{"compound": "anatase TiO2", "space_group": "I41/amd", "system": "+1% uniaxial strain along [110]", "method": "DFT-PBE", "remark": "without LO-TO splitting", "highest zone-center phonon frequency [cm⁻¹]": 599, "experiment": "unstrained TiO2 (anatase, I41/amd): highest zone-centre phonon = 639 cm⁻¹ (powder, Raman)"}
{"compound": "Bi2Te3", "space_group": "R-3m", "system": "(0001) biaxial strain, ε∥ = +1.6%, ε⊥ = 0", "method": "GFN1-xTB (tight binding)", "remark": "without LO-TO splitting", "highest zone-center phonon frequency [cm⁻¹]": 170, "experiment": "unstrained Bi2Te3 (R-3m): highest zone-centre phonon = 132.1 cm⁻¹ (Raman)"}
{"compound": "SnSi3C4", "space_group": "P-43m", "system": "+1% strain along the [111] axis, no transverse cell relaxation", "method": "PET-MAD-S 1.6 (machine-learned potential)", "remark": "without LO-TO splitting", "highest zone-center phonon frequency [cm⁻¹]": 824}
{"compound": "Ba2ScTaO6", "space_group": "P4/mmm", "method": "PET-OMat-S (machine-learned potential)", "remark": "without LO-TO splitting", "highest zone-center phonon frequency [cm⁻¹]": 720}